First-principles data

Formula & Symmetry & Case & experimental value & Theory & Remark & Maximum zone-center phonon frequency (no LO-TO splitting) [cm^-1] \\
\hline
orthorhombic ordered Na0.5Li0.5C & Imm2 & - & - & PET-OMAD-S (machine-learned potential) & without LO-TO splitting & 1871 \\
CdZnS2 & P3m1 & -1% biaxial strain in the (11-20) plane & - & PET-OMAD-S (machine-learned potential) & without LO-TO splitting & 328 \\
wurtzite GaSb & - & -1.2% [11-20] uniaxial strain & unstrained GaSb (zinc blende, F-43m): highest zone-centre phonon 225.6 cm⁻¹ (Raman scattering) & r2SCAN & without LO-TO splitting & 229 \\
trigonal Lu2O3 & P-3m1 & - & Lu2O3 (Ia-3): highest zone-centre phonon 612 cm⁻¹ (Raman) & LDA & without LO-TO splitting & 565 \\
orthorhombic BaZnF4 & Cmc2_1 & - & - & PBEsol & without LO-TO splitting & 466 \\
YAl2 & Fd-3m & - & - & PBE & without LO-TO splitting & 382 \\
rhombohedral ordered In0.5Ga0.5P & R3m & fixed InGaAs2 cell & unstrained In0.5Ga0.5P (alloy, F-43m): highest zone-centre phonon 372 cm⁻¹ (infrared transmission) & PBE & without LO-TO splitting & 284 \\
trigonal CoCuAl2 & P3m1 & - & - & EAM (force field) & doubtful: it relaxed to a cell whose proportions differ from the given one's by over 8%; without LO-TO splitting & 310 \\
tetragonal AgAl3 & P4/mmm & fixed CuAl3 cell & - & PBEsol & without LO-TO splitting & 356 \\
AgLiO & P4/mmm & - & - & PBE & without LO-TO splitting & 540 \\
monoclinic KLaZrTiO6 & P2/m & - & - & PBE & without LO-TO splitting & 765 \\
monoclinic ordered PdGe0.25Si0.75 & Pm & - & - & SevenNet-0 (machine-learned potential) & doubtful: it relaxed to a cell whose proportions differ from the given one's by over 8%; without LO-TO splitting & 324 \\
trigonal Ga2NP & P3m1 & +1.2% [0001] uniaxial strain & - & r2SCAN & without LO-TO splitting & 565 \\
CuAu-ordered GaSb0.5As0.5 & P-4m2 & (110) biaxial strain, ε = -0.8% & - & LDA & without LO-TO splitting & 252 \\
orthorhombic ordered Na0.5Li0.5AlO2 & C222_1 & - & - & PBEsol & without LO-TO splitting & 854 \\
CuAu-ordered In0.5Ga0.5Sb & - & sheared by +5.4% between the [110] and [001] axes & - & PBE & without LO-TO splitting & 198 \\
W2Mo2S5Se3 & P3m1 & +3.6% biaxial strain in the (0001) plane & - & rVV10 & without LO-TO splitting & 401 \\
tetragonal Ni4BC & I422 & - & - & PET-OMat-S (machine-learned potential) & without LO-TO splitting & 487 \\
tetragonal RbNaO & P4/nmm & - & - & MACE-MPA-0 (machine-learned potential) & without LO-TO splitting & 427 \\
tetragonal KNbO2S & P4mm & (001) biaxial strain, ε = +3% & - & PBE & without LO-TO splitting & 462 \\
monoclinic CoPd2Fe & P2/m & - & - & EAM (force field) & without LO-TO splitting & 259 \\
antifluorite K2Se & - & fixed K2S cell & - & PBE & without LO-TO splitting & 144 \\
InAlP2 & P-4m2 & +1.6% biaxial strain in the (001) plane, other dimensions held & - & GFN1-xTB (tight binding) & without LO-TO splitting & 339 \\
PtCoNi2Ge2Si2 & Pm & - & - & PET-OMat-S (machine-learned potential) & without LO-TO splitting & 379 \\